DFT results

Task: estimate the HSE06@PBE result for a neutral vacancy on the tellurium sublattice in a sheet of WSeTe (36-atom simulation cell).
Answer: calculated maximum bandgap in the neighbourhood of the Fermi energy 1.598 eV and calculated HOMO-LUMO gap 1.598 eV

Task: estimate the HSE06@PBE result for a neutral vacancy on the bromine sublattice in trigonal K3Cl2Br in P-3m1, No. 164 (36-atom simulation cell).
Answer: calculated maximum bandgap in the neighbourhood of the Fermi energy 4.496 eV, calculated HOMO-LUMO gap 0.499 eV, cell spin magnetic moment 0.961 μ_B and largest on-site spin moment 0.006 μ_B

Q: What does HSE06@PBE give for beta-trisilicon tetranitride?
A: The calculated maximum bandgap in the neighbourhood of the Fermi energy is 5.807 eV and the calculated HOMO-LUMO gap is 5.807 eV.
In the lab, Si3N4 (amorphous) shows a band gap of 5.0 eV (approximate value).

Q: What does r2SCAN meta-GGA give for aluminum at the zinc position (site 2 of 3) in monoclinic MgZn3O4 in Pm, No. 6 (doped with 16.7% aluminum)?
A: The calculated maximum bandgap in the neighbourhood of the Fermi energy is 1.785 eV and the calculated HOMO-LUMO gap is 0.000 eV.
Experimentally, MgZn3O4 (alloy, P63mc) has a band gap of 3.83 eV (film, optical absorption).

Q: What does DFT (PBEsol) give for a neutral vacancy on the oxygen sublattice (next to 1 Si) in tetragonal Zr2GeSiO8 in I-4, No. 82 (24-atom simulation cell)?
A: The calculated maximum bandgap in the neighbourhood of the Fermi energy is 1.919 eV and the calculated HOMO-LUMO gap is 1.919 eV.

Q: What does HSE06 hybrid DFT give for monoclinic W2Mo2Se7Te in Cm, No. 8?
A: The calculated maximum bandgap in the neighbourhood of the Fermi energy is 1.384 eV and the calculated HOMO-LUMO gap is 1.384 eV.

Q: What does PBE0 give for Sc substituting for Sn in SnSi3C4 in P3m1 (under +1.5% of biaxial strain in the (0001) plane (on the ordered crystal's own axes), 1 in 4)?
A: The calculated maximum bandgap in the neighbourhood of the Fermi energy is 2.127 eV, the calculated HOMO-LUMO gap is 0.000 eV, the cell spin magnetic moment is 1 μ_B and the largest on-site spin moment is 0.135 μ_B.

Q: What does HSE06 hybrid DFT give for ilmenite-type manganese metagermanate?
A: The calculated maximum bandgap in the neighbourhood of the Fermi energy is 3.408 eV, the calculated HOMO-LUMO gap is 3.408 eV and the largest on-site spin moment is 4.554 μ_B.
In the lab, it shows an ordered moment of 4.6 μB (for Mn, at 4.2 K, by neutron diffraction, on a powder).

Task: estimate the HSE06 hybrid DFT result for O substituting for F in Cs2TiF6 in P-3m1 (8.33% O) (remark: doubtful).
Answer: calculated maximum bandgap in the neighbourhood of the Fermi energy 3.421 eV

Task: estimate the MS2 result for monoclinic Ga2AlSbAs2 in Cm, No. 8.
Answer: calculated maximum bandgap in the neighbourhood of the Fermi energy 0.999 eV and calculated HOMO-LUMO gap 0.999 eV

Q: What does optB88-vdW give for niobium at the molybdenum position (site 1 of 2) in tetragonal CaPbMo2O8 in I-4, No. 82 (site fraction 1/4)?
A: The calculated maximum bandgap in the neighbourhood of the Fermi energy is 1.922 eV and the calculated HOMO-LUMO gap is 0.000 eV.

Q: What does HSE06 hybrid DFT give for trigonal BeZn3S3Se in P3m1, No. 156?
A: The calculated maximum bandgap in the neighbourhood of the Fermi energy is 3.202 eV and the calculated HOMO-LUMO gap is 3.202 eV.

Q: What does DFT (PBEsol) give for the neutral gallium self-interstitial in rhombohedral In2ScGaO6 in R3, No. 146 (40-atom simulation cell)?
A: The calculated maximum bandgap in the neighbourhood of the Fermi energy is 1.541 eV and the calculated HOMO-LUMO gap is 0.000 eV.

Q: What does HSE06@PBE give for neutral arsenic on the aluminum site in rhombohedral AlBAs2 in R3m, No. 160 (28-atom simulation cell)?
A: The calculated maximum bandgap in the neighbourhood of the Fermi energy is 0.672 eV and the calculated HOMO-LUMO gap is 0.443 eV.

Q: What does r2SCAN meta-GGA give for orthorhombic HfZrTi2O8 in C222, No. 21?
A: The calculated maximum bandgap in the neighbourhood of the Fermi energy is 2.648 eV and the calculated HOMO-LUMO gap is 2.648 eV.

Q: What does PBEsol+D3 give for boron at the silicon position in rutile-type silicon(IV) oxide (site fraction 1/8)?
A: The calculated maximum bandgap in the neighbourhood of the Fermi energy is 4.780 eV and the calculated HOMO-LUMO gap is 0.000 eV.
Experiment gives undoped SiO2 (P42/mnm) an optical gap of 8.75 eV (single crystal, 290 K, optical absorption threshold).

Task: estimate the DFT-LDA result for tetragonal Sc3InN4 in I4/mmm, No. 139.
Answer: calculated maximum bandgap in the neighbourhood of the Fermi energy 0.539 eV and calculated HOMO-LUMO gap 0.539 eV

Task: estimate the r2SCAN+rVV10 result for a neutral K vacancy (10-fold site) in K4CdP2 in R-3m (28-atom cell).
Answer: calculated maximum bandgap in the neighbourhood of the Fermi energy 1.024 eV and calculated HOMO-LUMO gap 0.000 eV

Q: What does DFT (PBEsol) give for nitrogen at the oxygen position (site 1 of 2) in rhombohedral ScAl3O6 in R3, No. 146 (site fraction 1/24)?
A: The calculated maximum bandgap in the neighbourhood of the Fermi energy is 3.688 eV and the calculated HOMO-LUMO gap is 0.951 eV.

Task: estimate the r2SCAN meta-GGA result for trigonal Cd2Zn2S3Se in P3m1, No. 156.
Answer: calculated maximum bandgap in the neighbourhood of the Fermi energy 1.191 eV and calculated HOMO-LUMO gap 1.191 eV

Q: What does LAK give for monoclinic Ga2Al3As4Sb in Cm, No. 8?
A: The calculated maximum bandgap in the neighbourhood of the Fermi energy is 0.801 eV and the calculated HOMO-LUMO gap is 0.801 eV.

Task: estimate the HSEsol result for nitrogen at the carbon position in rhombohedral Al2CS in R3m, No. 160 (-2% biaxial strain in the (0001) plane (indexed on the ordered cell), 1 in 7).
Answer: calculated maximum bandgap in the neighbourhood of the Fermi energy 1.704 eV and calculated HOMO-LUMO gap 0.000 eV

Q: What does DFT (PBEsol) give for chlorine at the oxygen position (next to 1 Ge) in tetragonal Sn2GeSiO8 in I-4, No. 82 (doped with 12.5% chlorine)?
A: The calculated maximum bandgap in the neighbourhood of the Fermi energy is 1.058 eV and the calculated HOMO-LUMO gap is 0.000 eV.

Task: estimate the rev-vdW-DF2 result for monoclinic Ge4STe3 in Pm, No. 6 (+4.5% in-plane biaxial strain, (010)-oriented (hexagonal parent {11-20})).
Answer: calculated maximum bandgap in the neighbourhood of the Fermi energy 0.273 eV and calculated HOMO-LUMO gap 0.273 eV

Task: estimate the PBE0@PBE result for silver at the cadmium position in hexagonal H2CdO2 (+1% biaxial strain in the (0001) plane (indexed on the ordered cell), 1 in 6) (remark: doubtful).
Answer: calculated maximum bandgap in the neighbourhood of the Fermi energy 2.660 eV
In the lab, H2CdO2 (P-3m1) shows a band gap of 4.45 eV (nanostructure, 40 nm, optical absorption).

Task: estimate the r2SCAN meta-GGA result for famatinite Ga3AlAs4.
Answer: calculated maximum bandgap in the neighbourhood of the Fermi energy 1.304 eV and calculated HOMO-LUMO gap 1.304 eV
When Ga0.75Al0.25As (alloy, F-43m) is measured, the band gap is 1.81 eV (film, 300 K, direct, reflectivity).

Q: What does HSEsol give for rhombohedral Cs2Tl2Cl3F3 in R3m, No. 160?
A: The calculated maximum bandgap in the neighbourhood of the Fermi energy is 3.143 eV and the calculated HOMO-LUMO gap is 3.143 eV.

Task: estimate the PBE0 result for a neutral I vacancy in Cs3RbBr2I2 in R-3m (32-atom cell).
Answer: calculated maximum bandgap in the neighbourhood of the Fermi energy 4.032 eV, calculated HOMO-LUMO gap 0.994 eV, cell spin magnetic moment 1 μ_B and largest on-site spin moment 0.018 μ_B

Task: estimate the DFT (PBE) result for rhombohedral Tl3SbTe3 in R3m, No. 160.
Answer: calculated maximum bandgap in the neighbourhood of the Fermi energy 0.569 eV and calculated HOMO-LUMO gap 0.569 eV

Task: estimate the DFT (PBE) result for trigonal Ga3AlN4 in P3m1, No. 156 (at a (0001) biaxial strain of +3%).
Answer: calculated maximum bandgap in the neighbourhood of the Fermi energy 2.071 eV and calculated HOMO-LUMO gap 2.071 eV
As measured, Al0.25Ga0.75N (alloy) has an optical gap of 4.2 eV (film, nanostructure, 10 K, approximate absorption edge, waveguide layer in GaN quantum dot heterostructure, photoluminescence excitation).

Q: What does PBE0+D3(BJ)-ATM give for a neutral vacancy on the oxygen sublattice in delafossite copper indium oxide (28-atom simulation cell)?
A: The calculated maximum bandgap in the neighbourhood of the Fermi energy is 2.987 eV and the calculated HOMO-LUMO gap is 2.987 eV.

Task: estimate the PBE+D3(BJ) result for trigonal Sn2Pt2S7Se in P3m1, No. 156.
Answer: calculated maximum bandgap in the neighbourhood of the Fermi energy 0.495 eV and calculated HOMO-LUMO gap 0.495 eV